According to DFT (r2SCAN), Ag3AuF8 (#21) (remark: has imaginary modes; may be too low, without LO-TO splitting) has a largest phonon frequency in the Brillouin zone of 599 1/cm. At the DFT (r2SCAN) level, BCo4Y (#191) shows a largest phonon frequency in the Brillouin zone of 618 1/cm, a DOS-weighted average phonon frequency ω_av of 242 1/cm, a Debye temperature θ_D from the average phonon frequency of 465 K, a widest phononic band gap of 115 1/cm, a zero-point energy (ZPE) of 45.0 meV per atom and a specific heat capacity at constant volume c_V (T = 298 K) of 0.391 J/g·K. According to r2SCAN+rVV10, ordered Hg0.5Zn0.5Te (#31) has a largest phonon frequency in the Brillouin zone of 193 1/cm, a frequency of the highest longitudinal optical (LO) mode at the Γ point of 193 1/cm, a DOS-weighted average phonon frequency ω_av of 105 1/cm, a Debye temperature θ_D from the average phonon frequency of 202 K, a widest phononic band gap of 16 1/cm and a zero-point energy (ZPE) of 19.6 meV per atom. At the r2SCAN+rVV10 level, CuC6N2H4SCl (#46) shows a largest phonon frequency in the Brillouin zone of 3203 1/cm. According to DFT (r2SCAN), β-elemental tantalum (#136) has a largest phonon frequency in the Brillouin zone of 235 1/cm, a DOS-weighted average phonon frequency ω_av of 129 1/cm, a Debye temperature θ_D from the average phonon frequency of 247 K, a widest phononic band gap of 0 1/cm, a zero-point energy (ZPE) of 23.9 meV per atom and a specific heat capacity at constant volume c_V (T = 298 K) of 0.133 J/g·K. In experiments on Ta (Im-3m), the Debye temperature is 240 K (compiled low-temperature limit). At the r2SCAN+U level, CoGaNiO4 (#91) shows a largest phonon frequency in the Brillouin zone of 726 1/cm, a DOS-weighted average phonon frequency ω_av of 407 1/cm, a Debye temperature θ_D from the average phonon frequency of 781 K, a widest phononic band gap of 0 1/cm, a zero-point energy (ZPE) of 75.7 meV per atom and a specific heat capacity at constant volume c_V (T = 298 K) of 0.500 J/g·K. According to r2SCAN+rVV10, ordered CdTe0.5Se0.5 (#156) has a largest phonon frequency in the Brillouin zone of 196 1/cm, a frequency of the highest longitudinal optical (LO) mode at the Γ point of 196 1/cm, a DOS-weighted average phonon frequency ω_av of 111 1/cm, a Debye temperature θ_D from the average phonon frequency of 212 K, a widest phononic band gap of 14 1/cm and a zero-point energy (ZPE) of 20.6 meV per atom. Experiment gives CdTe0.5Se0.5 (alloy, wurtzite, P63mc) a zone-centre LO phonon of 157 cm⁻¹ (single crystal, 300 K, CdTe-like mode, average of A1 and E1, far-infrared reflectivity). At the DFT (r2SCAN) level, Ca2O16Ti7 (#148) shows a largest phonon frequency in the Brillouin zone of 816 1/cm, a DOS-weighted average phonon frequency ω_av of 388 1/cm, a Debye temperature θ_D from the average phonon frequency of 744 K, a widest phononic band gap of 16 1/cm, a zero-point energy (ZPE) of 72.2 meV per atom and a specific heat capacity at constant volume c_V (T = 298 K) of 0.687 J/g·K. According to r2SCAN+U, cerous phosphate (#180) has a largest phonon frequency in the Brillouin zone of 1143 1/cm, a frequency of the highest longitudinal optical (LO) mode at the Γ point of 1136 1/cm, a DOS-weighted average phonon frequency ω_av of 456 1/cm, a Debye temperature θ_D from the average phonon frequency of 874 K, a widest phononic band gap of 320 1/cm and a zero-point energy (ZPE) of 84.7 meV per atom. At the DFT (r2SCAN) level, C2TiV2 (#71) shows a largest phonon frequency in the Brillouin zone of 720 1/cm, a DOS-weighted average phonon frequency ω_av of 429 1/cm, a Debye temperature θ_D from the average phonon frequency of 824 K, a widest phononic band gap of 225 1/cm, a zero-point energy (ZPE) of 79.9 meV per atom and a specific heat capacity at constant volume c_V (T = 298 K) of 0.500 J/g·K. According to DFT (r2SCAN), BaSi7N10 (Pc) has a largest phonon frequency in the Brillouin zone of 1227 1/cm, a frequency of the highest longitudinal optical (LO) mode at the Γ point of 1227 1/cm, a DOS-weighted average phonon frequency ω_av of 580 1/cm, a Debye temperature θ_D from the average phonon frequency of 1112 K, a widest phononic band gap of 34 1/cm and a zero-point energy (ZPE) of 107.8 meV per atom. According to r2SCAN+rVV10, PtSe2 (R-3m) (remark: may be too low, without LO-TO splitting) has a largest phonon frequency in the Brillouin zone of 235 1/cm. According to DFT (r2SCAN), O4SrTl2 (#62) has a largest phonon frequency in the Brillouin zone of 541 1/cm, a DOS-weighted average phonon frequency ω_av of 244 1/cm, a Debye temperature θ_D from the average phonon frequency of 468 K, a widest phononic band gap of 21 1/cm, a zero-point energy (ZPE) of 45.4 meV per atom and a specific heat capacity at constant volume c_V (T = 298 K) of 0.271 J/g·K. According to DFT (r2SCAN), vysotskite (palladium monosulfide) (#84) (remark: may be too low, without LO-TO splitting) has a largest phonon frequency in the Brillouin zone of 387 1/cm. At the r2SCAN+rVV10 level, Bi3GaS6 (#36) shows a largest phonon frequency in the Brillouin zone of 373 1/cm, a frequency of the highest longitudinal optical (LO) mode at the Γ point of 373 1/cm, a DOS-weighted average phonon frequency ω_av of 167 1/cm, a Debye temperature θ_D from the average phonon frequency of 321 K, a widest phononic band gap of 15 1/cm and a zero-point energy (ZPE) of 31.1 meV per atom. At the DFT (r2SCAN) level, SrLa2O4 (Pnma) shows a largest phonon frequency in the Brillouin zone of 568 1/cm, a frequency of the highest longitudinal optical (LO) mode at the Γ point of 568 1/cm, a DOS-weighted average phonon frequency ω_av of 233 1/cm, a Debye temperature θ_D from the average phonon frequency of 448 K, a widest phononic band gap of 30 1/cm and a zero-point energy (ZPE) of 43.4 meV per atom.